When TaMoIr₂ (#119) (on the lattice of TaFeIr2) is calculated with HSE (remark: without LO-TO splitting), the highest Γ-point phonon frequency is 220 cm-1. When BaRh₂GaAs (#107) (+1% biaxial strain in the (100) plane) is calculated with SevenNet-0 (machine-learned potential) (remark: without LO-TO splitting), the highest Γ-point phonon frequency is 224 cm-1. When Al₄TiGeO₁₀ (#38) is calculated with GGA-PBEsol (remark: without LO-TO splitting), the highest Γ-point phonon frequency is 876 cm-1. When B3 zinc oxide is calculated with PET-OMat-S+D3(BJ) (machine-learned potential) (remark: without LO-TO splitting), the highest Γ-point phonon frequency is 378 cm-1. Experiment gives ZnO (P63mc) a highest zone-centre phonon of 551.7 cm⁻¹ (single crystal, 10 K, inelastic neutron scattering).